According to GLLB-SC, Ba2HFI2 (P-4m2, no. 115) (+1.6% uniaxial strain along [110], other dimensions held) has a theoretical E_gap of 6.38 eV.
In experiments on unstrained ZnS (2H, P63mc), the band gap is 3.91 eV (2 K, gap at Gamma). At the SCAN0 level, 2H-ZnS (+2.25% uniaxial strain along [1-100]) shows a theoretical E_gap of 4.34 eV.
At the WC level, BaV2F6 (P-31m, no. 162) (remark: not the ground state) shows a theoretical E_gap of 0.79 eV.
According to HISS, Pd7Cd (Fm-3m) (-1.2% uniaxial strain along [110]) has a theoretical E_gap of 0.00 eV.
At the DD-r2SCANH level, BaMgSe2 (Pmmn) shows a theoretical E_gap of 3.48 eV.
At the TASK level, AsSeBr (P21/m) shows a theoretical E_gap of 1.59 eV.
According to HISS, Ga3AlBN5 (R3m, no. 160) has a theoretical E_gap of 4.67 eV.
At the B3PW91 level, Al3NP2 (P3m1, no. 156) (at 10 GPa) shows a theoretical E_gap of 1.48 eV.
According to GGA-PBEsol, AuCd (Pnma, no. 62) has a theoretical E_gap of 0.00 eV.
According to HISS, NiAlGe (F-43m, no. 216) has a theoretical E_gap of 0.00 eV.
Measurements on unstrained Ta2Si (I4/mcm) find a band gap of 0 eV (metallic, no gap). According to DFT-LDA, Ta2Si (I4/mcm, no. 140) (+1.2% uniaxial strain along [100]) has a theoretical E_gap of 0.00 eV.
According to HSE12s, K2PbSnAs2 (P3m1, no. 156) has a theoretical E_gap of 0.59 eV.
Measurements on SrTiO3 (perovskite, Pm-3m) find a band gap of 3.25 eV (ellipsometry). According to SCAN0, SrTiO3 (R3c, no. 161) has a theoretical E_gap of 4.63 eV.
At the GGA-PBEsol level, TaPt2Ag (I4/mmm) (on the lattice of HfPt2Ag) shows a theoretical E_gap of 0.00 eV.
At the HSE12 level, MgCd2Ir9 (Imm2) shows a theoretical E_gap of 0.00 eV.
At the r2SCAN+SOC level, CaIrSn (P4/nmm, no. 129) (+3% biaxial strain in the (001) plane, other dimensions held) shows a theoretical E_gap of 0.00 eV.
According to RS-DDH, PNO (I212121) (+1.6% uniaxial strain along [100]) has a theoretical E_gap of 8.19 eV.
At the HSE06 hybrid DFT level, SrCdO2 (Pnma, no. 62) (on the lattice of SrZnO2) shows a theoretical E_gap of 2.21 eV.
According to WC, V2W (Fmmm, no. 69) has a theoretical E_gap of 0.00 eV.
At the HSE06 hybrid DFT level, HfZrCSe (P6_3mc, no. 186) shows a theoretical E_gap of 0.00 eV.
According to HSE06 hybrid DFT, AgRhS2 (R-3m, no. 166) has a theoretical E_gap of 1.74 eV.
At the HSEsol level, GaNbO4 (I-4, no. 82) shows a theoretical E_gap of 6.63 eV.
At the HSE03+SOC level, BaPtAuGe2 (I-4m2) shows a theoretical E_gap of 0.00 eV.
According to MGGAC, Cd2Al2S2Se3 (P-3m1, no. 164) has a theoretical E_gap of 1.77 eV.